Simulation summary

r2SCAN shifted to the HSE06 gap gives IrAsTe (P2₁/c) a RI (long-wavelength limit) of 3.96, an optical dielectric constant of 15.7, an index of refraction at 589 nm of 5.24, a static electronic birefringence of 0.184, a Δn(589 nm) of 0.636 and a photon energy at which the direct absorption coefficient reaches 1 μm⁻¹ of 1.81 eV.
r2SCAN+rVV10 shifted to the HSE06 gap predicts that HfCe₃Rb₃S₈ (R3̄m) has a RI (long-wavelength limit) of 2.03, an optical dielectric constant of 4.10, an index of refraction at 589 nm of 2.09, a static electronic birefringence of 0.133, a Δn(589 nm) of 0.161 and a photon energy at which the direct absorption coefficient reaches 1 μm⁻¹ of 2.77 eV.
r2SCAN+rVV10 shifted to the HSE06 gap gives C₁₆H₃₀Cl₄N₄O₂U (P1̄) a RI (long-wavelength limit) of 1.66, an optical dielectric constant of 2.75, an index of refraction at 589 nm of 1.68, a static electronic birefringence of 0.108, a Δn(589 nm) of 0.115 and an Abbe number of 37.
r2SCAN shifted to the HSE06 gap predicts that Li2ZnBr4 (Pnma) has a RI (long-wavelength limit) of 1.82, an optical dielectric constant of 3.32, an index of refraction at 589 nm of 1.86, a static electronic birefringence of 0.031, a Δn(589 nm) of 0.034 and an Abbe number of 34.
r2SCAN+rVV10 shifted to the HSE06 gap predicts that AgCaSeBr (R3̄m) has a RI (long-wavelength limit) of 2.22, an optical dielectric constant of 4.93, an index of refraction at 589 nm of 2.35, a static electronic birefringence of 0.018, a Δn(589 nm) of 0.022 and a photon energy at which the direct absorption coefficient reaches 1 μm⁻¹ of 2.66 eV.
r2SCAN+rVV10 shifted to the HSE06 gap gives CaZnAsI (R-3m) a RI (long-wavelength limit) of 2.62, an optical dielectric constant of 6.84, an index of refraction at 589 nm of 2.95, a static electronic birefringence of 0.123, a Δn(589 nm) of 0.324 and a photon energy at which the direct absorption coefficient reaches 1 μm⁻¹ of 2.22 eV.
r2SCAN+rVV10 shifted to the HSE06 gap predicts that CdAgYCl₆ (P3̄1c) has a RI (long-wavelength limit) of 1.85, an optical dielectric constant of 3.42, an index of refraction at 589 nm of 1.89, a static electronic birefringence of 0.019, a Δn(589 nm) of 0.019 and an Abbe number of 33.
r2SCAN+rVV10 shifted to the HSE06 gap predicts that Sr3AsN (Imma) has a RI (long-wavelength limit) of 2.59, an optical dielectric constant of 6.70, an index of refraction at 589 nm of 2.93, a static electronic birefringence of 0.018, a Δn(589 nm) of 0.003 and a photon energy at which the direct absorption coefficient reaches 1 μm⁻¹ of 1.78 eV.
r2SCAN+U shifted to the HSE06 gap predicts that β-CrPO4 (Cmcm) has a RI (long-wavelength limit) of 1.85, an optical dielectric constant of 3.42, an index of refraction at 589 nm of 1.88, a static electronic birefringence of 0.063, a Δn(589 nm) of 0.065 and an Abbe number of 40.
r2SCAN shifted to the HSE06 gap predicts that Rb₃PmB₂O₆ (P3̄m1) has a RI (long-wavelength limit) of 1.65, an optical dielectric constant of 2.72, an index of refraction at 589 nm of 1.67, a static electronic birefringence of 0.042, a Δn(589 nm) of 0.045 and an Abbe number of 53.
r2SCAN+rVV10 shifted to the HSE06 gap gives Ba₄N₂ICl (R3̄m) a RI (long-wavelength limit) of 2.24, an optical dielectric constant of 5.01, an index of refraction at 589 nm of 2.43, a static electronic birefringence of 0.002, a Δn(589 nm) of 0.016 and a photon energy at which the direct absorption coefficient reaches 1 μm⁻¹ of 2.37 eV.
r2SCAN shifted to the HSE06 gap gives chopinite Mg₃P₂O₈ a RI (long-wavelength limit) of 1.61, an optical dielectric constant of 2.59, an index of refraction at 589 nm of 1.62, a static electronic birefringence of 0.023, a Δn(589 nm) of 0.023 and an Abbe number of 86. Experimentally, it has a refractive index of 1.544 (farringtonite, at 589 nm, middle principal value).
r2SCAN+rVV10 shifted to the HSE06 gap gives Rb2AgAsS4 (Fddd) a RI (long-wavelength limit) of 2.03, an optical dielectric constant of 4.11, an index of refraction at 589 nm of 2.11, a static electronic birefringence of 0.119, a Δn(589 nm) of 0.135 and an Abbe number of 16.
r2SCAN shifted to the HSE06 gap predicts that Rb2KAlF6 (Fm-3m) has a RI (long-wavelength limit) of 1.41, an optical dielectric constant of 2.00, an index of refraction at 589 nm of 1.42, an Abbe number of 120, a photon energy at which the direct absorption coefficient reaches 1 μm⁻¹ of 9.36 eV and a calculated blueshift of the absorption onset from the bandgap of 0.45 eV.
r2SCAN shifted to the HSE06 gap predicts that wurtzite BeSe (P63mc) has a RI (long-wavelength limit) of 2.35, an optical dielectric constant of 5.53, an index of refraction at 589 nm of 2.43, a static electronic birefringence of 0.024, a Δn(589 nm) of 0.028 and an Abbe number of 25. As measured, BeSe (F-43m) has an electronic permittivity of 6.1.
r2SCAN shifted to the HSE06 gap gives Gd₂ZnPo₂O₁₄S₂ (P1̄) a RI (long-wavelength limit) of 1.87, an optical dielectric constant of 3.49, an index of refraction at 589 nm of 1.90, a static electronic birefringence of 0.082, a Δn(589 nm) of 0.092 and an Abbe number of 44.